TaNbV₄ (space group F4̄3m, no. 216), in the unit cell of ZrNbV₄ / PBEsol / near-Fermi-level density of states (DOS, window half-width ≈ 0.2 eV): 1.639 states/eV per atom
Pt2SeS (space group Fmmm), -2.25% uniaxial strain along [100] / OFR2 / cell volume per atom: 19.7 A^3/atom
cobalt digermanide (space group Fm3̄m, no. 225) / LAK (remark: doubtful: it includes the strain energy of another functional's geometry) / energy relative to the I4/mcm phase: -96.86 meV atom⁻¹
K2Na2SnO4 (space group C2/m) / HSE06 / lowest q = 0 optical phonon frequency ν_opt (minus sign if imaginary): 112.8 cm⁻¹
SrMgAg₂In₂ (space group P3̄m1, no. 164) / r²SCAN+SOC / formation energy: -0.32 eV/atom
Hf2TiAl (space group Fm-3m) / PET-OMat-S (machine-learned potential) / bulk modulus K: 102 GPa
Mg₄TaNbN₆ (space group Cm, no. 8) / r²SCAN (remark: doubtful: the cell and its end members may not have kept one structure) / energy of mixing ΔE_mix (reference states: Mg₂TaN₃ and Mg₂NbN₃, both in space group Cmc21): 13.90 meV atom⁻¹
SnTiMoS₅Se (space group Cm, no. 8) / rVV10 / near-Fermi-level density of states (DOS, window half-width ≈ 0.4 eV): 0.490 states/eV per atom / Voigt–Reuss–Hill shear modulus: 21.96 GPa / E_Hill: 55.23 GPa / highest phonon frequency at q = 0 for the cell used in the calculation: 347.0 cm⁻¹ / VRH Poisson's ratio: 0.257
AlSnS2 (space group I4/mcm) / TM / formation energy: -0.76 eV/atom
Pt3Co (space group Pm-3m) / PBEsol / magnetization M: 0.71 μB/atom; vs experiment: saturation moment per atom 0.7 μB
CaPd₂ (space group Imma, no. 74) / r²SCAN / near-Fermi-level density of states (DOS, window half-width ≈ 0.2 eV): 0.495 states/eV per atom
Ti3CN2 (space group P-3m1) / PET-OMAD-S (machine-learned potential) / elastic stiffness c44: 199.0 GPa / VRH Poisson's ratio: 0.228 / speed of sound (longitudinal, polycrystalline): 9.633 km s⁻¹ / isotropic aggregate VS: 5.719 km s⁻¹ / Debye temperature from elastic constants: 891.3 K
ScGaAlN₃ (space group P6₃mc, no. 186) / PET-MAD-S 1.6 (machine-learned potential) / cell volume per atom: 12.0 A^3/atom
SrCa₃Ge₂O₈ (space group Pm, no. 6) / PBEsol / bulk modulus K: 132 GPa
tungsten(III) fluoride (space group C2/m, no. 12), under biaxial strain of +2.4% in the (001) plane, other dimensions fixed / optB88-vdW / calculated bandgap energy: 0.59 eV
LuAl₂Si₂ (space group P3̄m1, no. 164), (0001)-plane biaxial strain: -1.6% / PBEsol / lowest q = 0 optical phonon frequency ν_opt (minus sign if imaginary): 161.6 cm⁻¹